DFT results

Formula & Space group & Case & Theory & Remark & Result & observed \\
\hline
Zr₄CN₃ & No. 123 & (110) facet, thickness t = 9.2 Å & rVV10 & - & vacuum work function 2.70 eV & - \\
Zr₂ZnO & No. 63 & - & optPBE-vdW & - & near-Fermi-level density of states (DOS, window half-width ≈ 0.4 eV) 0.553 states/eV per atom & - \\
Mg₈Hf₃ZrPb₄ & No. 139 & - & PET-MAD-S 1.6 (machine-learned potential) & - & atomic volume 22.1 Å³/atom & - \\
MgRu2Al3 & P4/mmm & (101) surface, 11.7 Å film & PBEsol & - & surface energy 2.33 J m⁻² & - \\
HgZn3Se4 & P3m1 & neutral Se vacancy (site 2 of 4), 32-atom cell & HSE06 & - & computed largest spacing between adjacent energy levels near the Fermi level 1.419 eV; computed E_LUMO − E_HOMO 1.419 eV & - \\
Ag₂PO₄ & No. 70 & - & r2SCAN & doubtful: it relaxed to a cell whose proportions differ from the given one's by over 8% & atomic volume 12.9 Å³/atom & - \\
MgZn2-type TiZn₂ & - & - & PET-OMat-S (machine-learned potential) & - & atomic volume 15.2 Å³/atom & volume = 15.19 Å³/atom (diffraction) \\
KHI₂ & No. 140 & - & PBEsol & - & formation energy -0.92 eV per atom & - \\
LaFeIrSi2 & I-4m2 & (100) surface, 12.2 Å film & r2SCAN & doubtful & surface energy 1.60 J m⁻² & - \\
Nb2TiSe6 & C2/m & - & r2SCAN+D3(BJ) & - & near-Fermi-level density of states (DOS, window half-width ≈ 0.2 eV) 0.560 states/eV per atom & - \\
TiNi₂Cu & No. 123 & - & r2SCAN & - & cell parameter a 3.040 angstrom; lattice constant c 5.195 angstrom & - \\
Ti₆PtIn & No. 200 & neutral interstitial carbon atom (Cᵢ), 32-atom host supercell, chemical potentials taken from the elemental phases & r2SCAN & - & formation enthalpy 0.59 eV & - \\
ZnO2 & Pa-3 & - & PBE0 & - & computed largest spacing between adjacent energy levels near the Fermi level 5.247 eV; computed E_LUMO − E_HOMO 5.247 eV & ZnO2 (Pa-3): band gap = 4.5 eV (nanostructure, optical measurement) \\
Sr₂SeBr₂ & No. 166 & - & PET-OMat-S+D3(BJ) (machine-learned potential) & - & Hill shear modulus 11.49 GPa; polycrystalline Young's modulus (Hill) 29.08 GPa; elastic stiffness c11 48.83 GPa; elastic stiffness c12 13.51 GPa; elastic stiffness c13 12.60 GPa; elastic stiffness c33 22.95 GPa & - \\
BaMg2 & P63/mmc & - & r2SCAN & - & cell parameter a 6.656 angstrom; lattice constant c 10.56 angstrom & a = 6.67, c = 10.602 Å (293 K, diffraction) \\
Rb₂SrSnTe₄ & No. 121 & (001) facet, thickness t = 15.9 Å & PBEsol+D3(BJ) & doubtful: it includes the strain energy of another functional's geometry & surface energy 0.68 J m⁻² & - \\
GeSb2Te4 & R3m & Zn substituting for Ge, 1 in 4 & MACE-MPA-0 (machine-learned potential) & doubtful: it includes the strain energy of another functional's geometry & ΔE_sub -0.38 eV & - \\
YMn₂B₂ & No. 139 & (100) facet, thickness t = 5.1 Å & LDA & doubtful: it includes the strain energy of another functional's geometry & surface energy 3.22 J m⁻² & - \\
Lu2MnSe4 & Fd-3m & S substituting for Se, 6.25% S & BEEF-vdW & - & M_tot per cell 20 μ_B; largest local magnetic moment (spin contribution) 4.284 μ_B & - \\
LaPdCuGa & No. 160 & (112̄0) facet, thickness t = 8.7 Å & AM05 & doubtful: it includes the strain energy of another functional's geometry & surface energy 1.31 J m⁻² & - \\
MnCuGa & No. 189 & cadmium incorporated on the gallium sublattice (CdGa), 1 out of 9 & PBEsol & - & near-Fermi-level density of states (DOS, window half-width ≈ 0.4 eV) 0.561 states/eV per atom; degree of spin polarisation around EF -38.50 %; M_tot per cell 28.12 μ_B; largest local magnetic moment (spin contribution) 3.122 μ_B & - \\
TiCo₄Ni₄ & No. 139 & - & EAM (force field) & - & atomic volume 11.6 Å³/atom & - \\
CsRh₂As₂ & No. 139 & (101) facet, thickness t = 11.5 Å & PBEsol & - & vacuum work function 3.97 eV & - \\
Pt₄S₃Se₃Te₂ & No. 1 & vanadium incorporated on the platinum sublattice (next to 5 S and 1 Se), 1 out of 8 & r2SCAN+D3(BJ) & - & ΔE_sub -1.31 eV & - \\
rock-salt YSe & Fm-3m & - & vdW-DF3-opt2 & - & near-Fermi-level density of states (DOS, window half-width ≈ 0.4 eV) 0.478 states/eV per atom & - \\
ScSeCl & No. 59 & - & r2SCAN & doubtful: it includes the strain energy of another functional's geometry & formation energy -2.18 eV per atom & - \\
A15 V₃Pd & No. 223 & cadmium incorporated on the palladium sublattice (Cd_Pd), 1 out of 8 & HISS & - & near-Fermi-level density of states (DOS, window half-width ≈ 0.4 eV) 0.639 states/eV per atom & - \\
Sr₃IrN₃ & No. 176 & neutral interstitial oxygen atom (Oᵢ), cell size N_atoms = 28 & r2SCAN & - & maximum atomic displacement in the host lattice 0.220 angstrom & - \\
Sb₂SSe₂ & No. 12 & - & HISS & - & computed band gap 0.46 eV & Sb2SSe2 (alloy, Pnma): band gap = 1.25 eV (nanostructure, optical absorption) \\
BaMnFeAs₂ & No. 119 & - & PBEsol & doubtful; without LO-TO splitting & highest optical phonon frequency at Γ 284 cm⁻¹ & - \\
Sr₂CaAu₂ & No. 127 & (101) facet, thickness t = 11.8 Å & PBEsol & - & surface energy 0.73 J m⁻² & - \\
CaFeNiAs₂ & No. 119 & - & HSEsol & not the ground state & computed band gap 0.00 eV & - \\